Calculated properties

DFT (r2SCAN) run on ZnCdSeTe (#160) finished: E_form = -0.60 eV per atom
MS2 run on CdHgZn2Se4 (P-42m) (remark: doubtful: it includes the strain energy of another functional's geometry) finished: E_form = -0.50 eV per atom
LAK run on IrKRbCsBr₆ (#216) finished: E_form = -1.53 eV per atom
SCAN+rVV10 run on BaSrPt2As2 (P-3m1) finished: E_form = -1.20 eV per atom
RPA@PBEsol run on OsFeMn₂Si₈ (#139) (remark: doubtful: it includes the strain energy of another functional's geometry) finished: E_form = -0.22 eV per atom
DFT (r2SCAN) run on K2PdF6 (P-3m1) finished: E_form = -2.34 eV per atom; vs experimental value: formation enthalpy -2040 kJ/mol, or -2.349 eV per atom (at 298 K, by solution calorimetry)
PET-OMAD-S+D3(BJ) (machine-learned potential) run on ordered InP₀.₈As₀.₂ (#119) finished: E_form = -0.15 eV per atom
vdW-DF2 run on ordered HgS₀.₇₅Te₀.₂₅ (#115) finished: E_form = 0.00 eV per atom
r2SCAN+rVV10 run on CuNi₂Mg₃ (#65) finished: E_form = -0.05 eV per atom
vdW-DF3-opt2 run on Hf₂SSe₂Te (#156) finished: E_form = -1.32 eV per atom
r2SCAN+SOC run on Sn₇Ge₄Si (#156) finished: E_form = 0.10 eV per atom
DFT (r2SCAN) run on Hg6S5Se (C222) finished: E_form = -0.23 eV per atom
DFT (PBEsol) run on NbMo (Imma) finished: E_form = -0.12 eV per atom
r2SCAN+D3(BJ)-ATM run on CdNaCsO₂ (#12) (remark: doubtful: it includes the strain energy of another functional's geometry) finished: E_form = -1.33 eV per atom
DFT (PBEsol) run on Sc3PtIn2 (P4/mmm) finished: E_form = -0.74 eV per atom
SCAN+rVV10 run on AlPdCaGe (#160) (remark: doubtful: it includes the strain energy of another functional's geometry) finished: E_form = -0.73 eV per atom
DFT-LDA run on SnAlMo₁₀ (#12) (remark: doubtful: it includes the strain energy of another functional's geometry) finished: E_form = 0.07 eV per atom
DFT (PBEsol) run on SrMg6Ga2 (P4/mmm) finished: E_form = -0.19 eV per atom
SevenNet-l3i5 (machine-learned potential) run on InTaF₆ (#225) finished: E_form = -2.99 eV per atom
DFT (PBEsol) run on CsK3Te2 (P-4m2) finished: E_form = -0.99 eV per atom
DFT (r2SCAN) run on MgCaGe (#194) finished: E_form = -0.56 eV per atom
SCAN+rVV10 run on WSnS₄ (#8) finished: E_form = -0.35 eV per atom
MS0 run on Cd₃HgSeTe₃ (#156) finished: E_form = -0.43 eV per atom
DFT (PBEsol) run on V₂Zr₂C₃Si (#44) finished: E_form = -0.25 eV per atom